When AgCuSn₂ intermetallic (P3̄m1, trigonal) is calculated with DFT-r2SCAN, the bulk modulus is 75 GPa. When tetragonal germanium dioxide (ε_biax = -0.75% in the (001) plane) is calculated with PBEsol on HSE06 bands + SOC, the electron mobility at 300 K (mean over directions) is 408.4 cm²/(V s), the electron mobility at 300 K (in the strained plane, on average) is 357.1 cm²/(V s) and the electron mobility at 300 K (normal to the strained plane) is 510.9 cm²/(V s). We ran DFT-PBEsol on NiCuAl2 (P4/mmm) and found that its elastic Debye temperature is 491.4 K. We ran DFT-PBEsol on WCu intermetallic (P4/nmm, tetragonal) and found that its density is 14.81 g/cm³, its mean distance to the nearest neighbour is 2.569 Å, its lattice constant a is 3.176 Å, its lattice constant c is 5.497 Å and its mean distance from the W site to its 14 nearest neighbours is 2.822 Å. We ran DFT-r2SCAN on RhO2 (P42/mnm) and found that its resistivity times mean free path, ρλ (along c) is 12.07 10⁻¹⁶ Ω m². We ran DFT-PBEsol on rock-salt strontium selenide (ε_biax = +1.5% in the (001) plane) and found that its lowest optical phonon at the zone centre (negative if imaginary) is 122.0 cm⁻¹, its mean lattice thermal conductivity at 300 K is 11.74 W/(m K), its lattice thermal conductivity across the c axis at 300 K is 10.70 W/(m K), its lattice thermal conductivity along the c axis at 300 K is 13.83 W/(m K) and its mean lattice thermal conductivity at 300 K with a single isotope of each element is 12.39 W/(m K). When Zn4SeS3 (P-43m) is calculated with DFT-PBE, the volume is 20.9 Å³/atom. We ran GW (G0W0@LDA) on B1 sodium bromide (ε_biax = +3% in the (111) plane) and found that its calculated band gap is 6.35 eV. Measurements on unstrained NaBr (Fm-3m) find a band gap of 7.7 eV (single crystal). We ran DFT-r2SCAN on rock-salt hafnium carbide and found that its volume is 12.5 Å³/atom. We ran DFT-PBEsol on RuCuTi₂ intermetallic (P4/mmm, tetragonal) (keeping the RuCuAl₂ lattice) and found that its mean distance to the nearest neighbour is 2.569 Å and its mean distance from the Ti site to its 14 nearest neighbours is 2.743 Å. We ran PET-OMAD-S (machine-learned potential) on tantalum niobium nitride (Ta₂NbN₃) (P6̄m2, hexagonal) and found that its volume is 10.6 Å³/atom. When B2 RuV is calculated with DFT (LDA), the density of states within about 0.2 eV of the Fermi level is 1.580 states/eV per atom and the mean Fermi velocity is 3.070 10⁵ m/s. When RbO3Br (R3m) (-0.5% biaxial strain in the (0001) plane) is calculated with WC, the energy relative to the unstrained cell is 0.140 meV/atom and the mean in-plane stress, positive in tension is -0.199 GPa. When platinum cobalt oxide (PtCoO₂) (R3̄m, rhombohedral) (ε_biax = +4.5% in the (0001) plane) is calculated with DFT-PBEsol (remark: doubtful), the resistivity from phonons at 300 K (in the basal plane) is 3.461 μΩ cm, the resistivity from phonons at 300 K (along c) is 28190 μΩ cm, the electron-phonon coupling constant λ is 0.083 and the electrons' mean free path at 300 K is 40.90 nm. When unstrained PtCoO2 (delafossite 3R, R-3m) is measured, the resistivity is 1.8 μΩ cm (single crystal, in the basal plane, 295 K, electrical transport). When unstrained PtCoO2 (delafossite, R-3m) is measured, the resistivity is 2.1 μΩ cm (single crystal, in the basal plane, 295 K, four-probe a.c. transport). When 2H-tin disulfide (ε_biax = +1% in the (0001) plane) is calculated with r²SCAN+D3(BJ), the volume is 23.2 Å³/atom. When SnSi2 (P3m1) is calculated with PET-OMAD-S (machine-learned potential), the volume is 24.5 Å³/atom. When AlGa₂P₂As (P3m1, trigonal) is calculated with HSE06@PBE, the calculated smallest direct gap is 2.354 eV. We ran PET-OMAD-S (machine-learned potential) on cubic K3Sb (Fm-3m) and found that its volume is 36.8 Å³/atom. Experimentally, it has a volume of 38.29 Å³/atom (diffraction). We ran PET-OMat-S (machine-learned potential) on zinc-blende ZnS (ε_biax = +3% in the (001) plane) and found that its mean lattice thermal conductivity at 300 K is 23.59 W/(m K), its lattice thermal conductivity across the c axis at 300 K is 23.40 W/(m K), its lattice thermal conductivity along the c axis at 300 K is 23.96 W/(m K) and its mean lattice thermal conductivity at 300 K with a single isotope of each element is 24.95 W/(m K). In experiments on unstrained ZnS (F-43m), the thermal conductivity is 27.2 W/(m K) (298 K, multispectral-grade CVD) and the thermal conductivity is 27 W/(m K) (m-ZnS grade). When TaAl intermetallic (P4/mmm, tetragonal) is calculated with DFT-PBEsol, the elastic constant C44 is 114.7 GPa. We ran DFT-HSE06 on Cd₂STe (P4̄m2, tetragonal) and found that its calculated band gap is 1.39 eV. We ran r²SCAN+D3(BJ) on magnesium zinc telluride (MgZnTe₂) (P4̄m2, tetragonal) and found that its calculated band gap is 2.17 eV. When aluminum gallium nitride (AlGa₃N₄) (P4̄3m, cubic) is calculated with DFT-PBEsol, the electron effective mass is 0.21 m_e. We ran HSE06@PBE on cubic sodium selenoantimonate (I4̄3m, cubic) (ε_biax = +0.5% in the (001) plane) and found that its calculated band gap is 2.00 eV. When rock-salt rubidium bromide (P = 1.5 GPa) is calculated with HSE06@PBE, the calculated band gap is 5.70 eV. In the lab, RbBr (rocksalt, Fm-3m) at ambient pressure shows a band gap of 7.4 eV. When BeZnSeTe (P3m1) (-1.5% biaxial strain in the (0001) plane) is calculated with optB86b-vdW+U, the volume is 22.1 Å³/atom. We ran DFT-PBEsol on Ru₃Ni intermetallic (P6̄m2, hexagonal) and found that its bulk modulus is 307 GPa. We ran DFT-r2SCAN on β1-ZnPd and found that its resistivity at 300 K is 4.0 μΩ cm. When BaPb2P2 (P-3m1) is calculated with PET-OMat-S+D3(BJ) (machine-learned potential), the formation energy is -0.34 eV/atom. We ran DFT-r2SCAN on HfTaN2 (P-6m2) and found that its formation energy is -1.53 eV/atom. When TiTaCo₆ intermetallic (P6̄m2, hexagonal) is calculated with DFT-PBEsol, the density is 10.69 g/cm³, the mean distance to the nearest neighbour is 2.441 Å, the lattice constant a is 5.064 Å, the lattice constant c is 4.073 Å and the mean distance from the Ta site to its 12 nearest neighbours is 2.544 Å. When tin tungsten oxide (Sn₃WO₈) (Immm, orthorhombic) is calculated with PET-OMAD-S (machine-learned potential), the volume is 12.3 Å³/atom.